In4GaTe5 (space group Immm), (010) facet, slab thickness = 12.3 Å / HSE06 / computed Eg 0.0 eV
USn3 (space group P4/mmm) / PBEsol / a 4.562 angstrom / unit-cell edge length c 4.534 angstrom
Sc3NiAl3Si2, (10-10) film, about 11 Å thick (on the ordered crystal's own axes), with Mg for the outermost Sc / LDA / DOS within ~0.2 eV of EF 0.469 states/eV per atom
ScPdAg (space group Cmcm) / r²SCAN / a 3.502 angstrom / b 13.87 angstrom / unit-cell edge length c 4.326 angstrom / calculated density 8.197 g/cm³ / mean nearest-neighbor separation 2.794 angstrom / min. internuclear distance 2.793 angstrom
SrRu2O6 (space group P-31m), (10-11) facet, slab thickness = 6.8 Å / HSE06 (remark: doubtful: it includes the strain energy of another functional's geometry) / surface energy γ 0.2 J/m^2
MnFe8Co3Ni4 (space group P4mm) / r²SCAN (remark: doubtful: it includes the strain energy of another functional's geometry) / formation energy from the elements 0.0 eV atom⁻¹
Hf2IrAl3 (space group R-3m), neutral Al-on-Hf antisite, 24-atom cell, from the pure elements / LDA / E_form 1.2 eV
Mn2Co3Si (space group Cmmm), (010) facet, slab thickness = 17.9 Å / HSE06 / computed Eg 0.0 eV
Hf3Zr3CN5 (space group Pmm2), neutral N vacancy (VN) (site 5 of 5), 24-atom simulation cell, with respect to the elemental phases / PET-OMAD-S (machine-learned potential) / E_form 3.5 eV
ZnTe (space group P42/mnm), (100) facet, slab thickness = 18.5 Å / r²SCAN / conduction band minimum below the vacuum level 3.4 eV; vs experimental value: ZnTe (cubic, F-43m): electron affinity = 3.5 eV
NiV2O6 (space group Amm2), (010) facet, slab thickness = 10.7 Å / r²SCAN / net magnetization 0.2 μB per atom
CaYPt4In2 (space group P-6m2) / BEEF-vdW (remark: doubtful: it includes the strain energy of another functional's geometry) / formation energy from the elements -0.8 eV atom⁻¹
TiS3 (space group P21/m), Au atom occupying a Ti lattice site (AuTi), 1 of 8 replaced / r²SCAN+rVV10 / computed widest band gap in the vicinity of the Fermi level 0.409 eV / computed energy of the lowest unoccupied state relative to the highest occupied state 0.098 eV; vs experimental value: undoped TiS3 (P21/m): band gap = 0.9 eV (77 K, photocurrent spectroscopy)
Zr2MnRh (space group P4/mmm) / HSE06 / average band velocity magnitude at EF 4.183 10⁵ m/s
Ti12Fe3Co (space group C2/m) / r²SCAN / DOS within ~0.4 eV of EF 0.989 states/eV per atom / enthalpy of mixing ΔH_mix from the Immm end members Ti3Fe and Ti3Co 2.540 meV per atom
SrCu2SiS4 (space group I-42m), (100) facet, slab thickness = 12.3 Å / PBEsol / IP 4.8 eV